{"formula": "δ-TiN(0 0 1) surface", "case": "d_slab = 6.3 Å", "xc": "rev-vdW-DF2", "calculated band gap [eV]": 0.0, "measured": "bulk TiN (rock-salt (B1), Fm-3m): band gap 0 eV (a metal, no gap)"}
{"formula": "ilmenite-type MgSnO3", "sg": "R-3", "xc": "HSE06@PBE", "calculated band gap [eV]": 4.6, "measured": "MgSnO3 (phase not stated): optical gap 3.38 eV (film, direct allowed, spray-deposited from 1:1 Mg:Sn solution, annealed at 500 C, Tauc plot)"}
{"formula": "sphalerite (ZnS)", "case": "(1 1 0)-oriented surface, d_slab = 9.5 Å", "xc": "HSE06", "calculated band gap [eV]": 3.7, "measured": "bulk ZnS (sphalerite, F-43m): band gap 3.6 eV"}
{"formula": "CdI2-type HfSe2", "case": "2D sheet, layer count 5", "xc": "PBE", "calculated band gap [eV]": 0.3, "measured": "bulk HfSe2 (P-3m1): band gap 1.13 eV"}
{"formula": "Ge2SbAlSe5", "sg": "P3m1", "xc": "r2SCAN", "calculated band gap [eV]": 0.4}
{"formula": "corundum-type In2O3(0001) surface", "sg": "R-3c", "case": "d_slab = 9.7 Å", "xc": "HSE06@PBE", "calculated band gap [eV]": 2.8, "measured": "bulk In2O3 (rhombohedral (corundum-type), from the matched diffraction card and hexagonal indexing, R-3c): optical gap 3.08 eV (powder, UV-visible absorption)"}
{"formula": "Sc2GaN3(1 1 0) surface", "sg": "I4/mmm", "case": "d_slab = 8.8 Å", "xc": "r2SCAN", "calculated band gap [eV]": 1.5}
{"formula": "1T-SnSe2", "case": "2D sheet, layer count 5", "xc": "HSE06", "calculated band gap [eV]": 1.1, "measured": "bulk SnSe2 (P-3m1): band gap 1.23 eV (piezoreflectance and absorption)"}